Simulation summary

- rock-salt CaSe (space group Fm-3m): revPBE+D3 (remark: of the electrons alone, at long wavelengths) optical refractive index 2.38, birefringence Δn 0.000 [lab value: refractive index = 2.274 (B1, at 589 nm)]
- thorium selenide (Th2Se5) (space group #60): HSEsol calculated bandgap 1.40 eV
- Y-211 (BaY2CuO5): LDA (remark: in its own antiferromagnetic order) net spin moment 0.00 μB per atom
- Os (space group #194): r2SCANh a-axis lattice constant 2.731 Å, lattice constant c 4.294 Å [lab value: a = 2.734, c = 4.32 Å (hcp)]
- Heusler Co2TiAl (space group #225): PBE a-axis lattice constant 5.832 Å [lab value: a = 5.85 Å (L2_1)]
- nickel vanadium oxide (Ni3V2O8) (space group #64): rVV10 enthalpy of formation -1.80 eV atom⁻¹
- h-TbInO3: vdW-DF-cx enthalpy of formation -2.69 eV atom⁻¹
- sodium aluminum germanide (NaAlGe) (space group #129): LDA a-axis lattice constant 4.098 Å, lattice constant c 7.217 Å [lab value: a = 4.163, c = 7.415 Å (anti-PbFCl type, tetragonal, XRD)]